DFT results

## CsCl-type CsI, -3.6% biaxial (110) strain at constant perpendicular cell length
PBE results
remark: without LO-TO splitting
top optical phonon: 66 cm⁻¹
lab value: unstrained CsI (Pm-3m): highest zone-centre phonon 63.7 cm⁻¹ (give or take 1.7)

## ScCd (Pm-3m), on the lattice of AuCd
PET-OMat-S (machine-learned potential) results
remark: without LO-TO splitting
top optical phonon: 210 cm⁻¹

## ordered CdS₀.₅Se₀.₅, sheet, lattice parameters set to Sn₂SSe values
WC results
remark: without LO-TO splitting
top optical phonon: 269 cm⁻¹

## Cs3AgS (P63/mmc)
SevenNet-l3i5 (machine-learned potential) results
remark: doubtful: it relaxed to a cell whose proportions differ from the given one's by over 8%; without LO-TO splitting
top optical phonon: 227 cm⁻¹

## MoO₃ (Pm3̄m)
BLYP+U results
remark: without LO-TO splitting
top optical phonon: 507 cm⁻¹
lab value: MoO3 (Pnma): highest zone-centre phonon 1000 cm⁻¹ (298 K, b_u Mo-O1 stretch, infrared spectroscopy)

## t-Te
PBEsol+D4 results
remark: without LO-TO splitting
top optical phonon: 126 cm⁻¹
lab value: highest zone-centre phonon 142 cm⁻¹ (crystalline tellurium, Raman scattering)

## ordered Mg₀.₅Zn₀.₅O (P3m1)
PET-OMat-S (machine-learned potential) results
remark: without LO-TO splitting
top optical phonon: 516 cm⁻¹

## AsIn₆P₅ (P3m1)
PET-OMat-S (machine-learned potential) results
remark: without LO-TO splitting
top optical phonon: 315 cm⁻¹